DFT results

Calculations on Ba3FeTa2O9 (space group P-3m1) with r²SCAN+U yield a formation enthalpy of -3.18 eV atom⁻¹.
With DFT-PBE, we obtain for CeCuGe (space group P6_3/mmc) a formation enthalpy of -0.58 eV atom⁻¹.
With DFT-r2SCAN, we obtain for CrFeP (space group Pnma) a V/N of 11.4 Å³/atom. In experiments on it, the volume is 11.55 Å³/atom (diffraction).
With DFT-HSE06, we obtain for Ba3PtSe5 (space group P6_3/mcm) a calculated lowest direct bandgap of 0.69 eV.